Within r²SCAN, La2Ni5C3 (space group P4/mbm) (no spin) is found to have a cell volume per atom of 13.8 A^3/atom. In experiments on La2Ni5C3 (P4/mbm), the volume is 13.98 Å³/atom (diffraction). Within GGA-PBE, alpha-NaFeO2-type SrHfN2 (space group R-3m) is found to have a cell volume per atom of 14.5 A^3/atom. Within r²SCAN, monoclinic BiLuBa2O6 (space group C2/m) is found to have a cell volume per atom of 15.5 A^3/atom. Within GGA-PBE, L21 AlTiCo2 is found to have a cell volume per atom of 12.4 A^3/atom. Within r2SCAN+rVV10, K2Pb2S3 (space group I213) is found to have a cell volume per atom of 29.8 A^3/atom. Within r2SCAN+rVV10, W2SeS2Cl (space group Pmm2) is found to have a cell volume per atom of 18.3 A^3/atom. Within GGA-PBE, PtB3 (space group I4/mmm) is found to have a cell volume per atom of 10.3 A^3/atom. Within GGA-PBE, germanium is found to have a cell volume per atom of 23.9 A^3/atom. In experiments on Ge (Fd-3m), the volume is 22.64 Å³/atom (298 K, diffraction). orthorhombic HgAgSI (space group Pna2_1) was studied in r2SCAN+rVV10, where its cell volume per atom equals 29.0 A^3/atom. Measurements on HgAgSI (Pmma) find a volume of 29.06 Å³/atom (diffraction). rhombohedral Ni2Sc2GeTe (space group R-3m) was studied in r²SCAN, where its cell volume per atom equals 17.8 A^3/atom. Within GGA-PBE, rhombohedral YKTe2 (space group R-3m) is found to have a cell volume per atom of 36.1 A^3/atom. Within r2SCAN+U, monoclinic NiMoO5P (space group C2/c) is found to have a cell volume per atom of 11.6 A^3/atom. ZrTc2 (space group P63/mmc) was studied in r²SCAN, where its cell volume per atom equals 17.0 A^3/atom. Measurements on ZrTc2 (P63/mmc) find a volume of 17.01 Å³/atom (diffraction). tetragonal GaV2 (space group I4/mcm) was studied in GGA-PBE, where its cell volume per atom equals 14.3 A^3/atom. Within r²SCAN, scandium orthoaluminate perovskite (space group Pnma) is found to have a cell volume per atom of 9.3 A^3/atom. As measured, it has a volume of 9.30 Å³/atom (293 K, diffraction). tetragonal CrSrF4 (space group I4/mcm) was studied in GGA-PBE, where its cell volume per atom equals 15.3 A^3/atom. Measurements on CrSrF4 (I4/mcm) find a volume of 14.64 Å³/atom (diffraction). orthorhombic thallium monofluoride (space group Cmcm) was studied in r2SCAN+rVV10, where its cell volume per atom equals 21.8 A^3/atom. Experimentally, TlF (Pma2) has a volume of 20.52 Å³/atom (diffraction). monoclinic SnKS2 (space group C2/m) was studied in r²SCAN, where its cell volume per atom equals 25.6 A^3/atom. In the lab, SnKS2 (R-3m) shows a volume of 24.89 Å³/atom (diffraction). Within r²SCAN, Cs3NiS3 (space group C2/m) is found to have a cell volume per atom of 34.3 A^3/atom. Within GGA-PBE, Cs2K4Fe2O5 (space group C2/m) is found to have a cell volume per atom of 21.9 A^3/atom. As measured, it has a volume of 21.66 Å³/atom (diffraction). Within GGA-PBE, KH2PO2 (space group C2/c) is found to have a cell volume per atom of 15.5 A^3/atom. In the lab, it shows a volume of 14.32 Å³/atom (296 K, diffraction). Within r²SCAN, orthorhombic Pt5BaSb3 (space group Cmcm) is found to have a cell volume per atom of 21.9 A^3/atom. Within r²SCAN, monoclinic Ni4La8Br7 (space group C2/m) is found to have a cell volume per atom of 27.8 A^3/atom. As measured, it has a volume of 27.15 Å³/atom (293 K, diffraction). monoclinic VCrICl3 (space group C2/c) was studied in r2SCAN+U+rVV10, where its cell volume per atom equals 25.9 A^3/atom.